Formula & Space group & System & lab value & Method & Remark & Result \\
\hline
uranium copper antimonide UCuSb$_2$ & P4/nmm & - & - & optB86b-vdW+SOC & - & density of states within about 0.2 eV of the Fermi level 1.473 states/eV per atom; largest spin moment on one atom 1.735 μB; largest orbital moment on one atom, in size 2.466 μB \\
InAt$_3$ & C2/m & - & - & r2SCAN+D3(BJ) & - & volume 43.0 Å³/atom \\
zinc-blende indium nitride & - & Re-on-In substitution (ReIn), 1 out of 16 & - & AM05 & doubtful: the moment doesn't fit the electron count, so bands are partly filled on this k-mesh & net spin moment of the cell 0.975 μB; largest spin moment on one atom 0.725 μB \\
Ta2WMn & Pmma & (100) surface, 8.9 Å film & - & HISS+SOC & doubtful: it includes the strain energy of another functional's geometry & surface energy 3.51 J/m2 \\
Be$_2$Zn$_2$TeS$_3$ & Cm & - & - & PET-MAD-S 1.6 (machine-learned potential) & - & formation energy -0.93 eV/atom \\
cadmium indium tin phosphide CdIn$_2$SnP$_4$ & I$\bar{4}$2m & - & - & r2SCAN meta-GGA & - & bulk modulus 67 GPa \\
wurtzite-derived Mg$_2$PN$_3$ & - & - & band gap 5.3 eV (powder, N K-edge X-ray emission and absorption spectroscopy) & DFT (PBEsol) & - & theoretical widest gap near the Fermi level 3.595 eV; theoretical gap between filled and empty levels 3.595 eV \\
uranium platinum carbide U$_2$PtC$_2$ & I4/mmm & - & band gap 0 eV (a metal, no gap) & r2SCAN meta-GGA & - & theoretical band gap 0.00 eV \\